First-principles data

## GeS7Sb4 (P21/m), chlorine-for-sulfur substitution (Cl_S) (site 6 of 7), on 1 of 28 sublattice sites
vdW-DF2 results
calculated widest DOS gap near the Fermi level E_F: 0.868 eV
calculated occupied-unoccupied gap: 0.000 eV

## Ag2SO3 (silver sulfite) (P21/c), gallium-for-sulfur substitution (Ga_S), on 1 of 8 sublattice sites
DSH results
remark: doubtful
calculated widest DOS gap near the Fermi level E_F: 1.704 eV
measured: undoped Ag2SO3 (P21/c): optical gap = 3.31 eV (powder, UV-vis diffuse reflectance)

## I2O2Sr2Zn (C2/m), selenium-for-iodine substitution (Se_I), on 1 of 12 sublattice sites
r2SCANh results
calculated widest DOS gap near the Fermi level E_F: 3.097 eV
calculated occupied-unoccupied gap: 1.147 eV
total spin magnetic moment of the cell: 1 μ_B
maximum local spin moment: 0.558 μ_B

## orthorhombic magnesium germanium nitride (Pna21), ruthenium-for-germanium substitution (Ru_Ge), on 1 of 8 sublattice sites
hybrid DFT (HSE06) results
calculated widest DOS gap near the Fermi level E_F: 2.298 eV
calculated occupied-unoccupied gap: 2.298 eV
measured: MgGeN2 (Pna21): band gap = 4.28 eV (film, optical transmittance)

## rutile (titanium dioxide), rhodium-for-titanium substitution (Rh_Ti), on 1 of 16 sublattice sites
HISS results
remark: doubtful
calculated widest DOS gap near the Fermi level E_F: 2.512 eV
measured: undoped TiO2 (rutile, P42/mnm): band gap = 3.0 eV (bulk)

## Sr2SnO4 (Cmce)
r2SCAN+D3(BJ)-ATM results
calculated widest DOS gap near the Fermi level E_F: 3.738 eV
calculated occupied-unoccupied gap: 3.738 eV
measured: optical gap = 4.6 eV (roughly, at an unstated temperature, by optical absorption)

## FKO6Te3 (R-3), neutral native oxygen interstitial (O_i), simulation box of 44 atoms
DD-r2SCANH results
calculated widest DOS gap near the Fermi level E_F: 4.940 eV
calculated occupied-unoccupied gap: 4.940 eV

## hexagonal perovskite Ba5O15Ta4, gadolinium-for-barium substitution (Gd_Ba) (site 1 of 3), on 1 of 5 sublattice sites
DFT-PBEsol results
calculated widest DOS gap near the Fermi level E_F: 3.043 eV
calculated occupied-unoccupied gap: 0.000 eV
measured: undoped Ba5O15Ta4 (P-3m1): band gap = 3.98 eV (powder, UV-vis diffuse reflectance)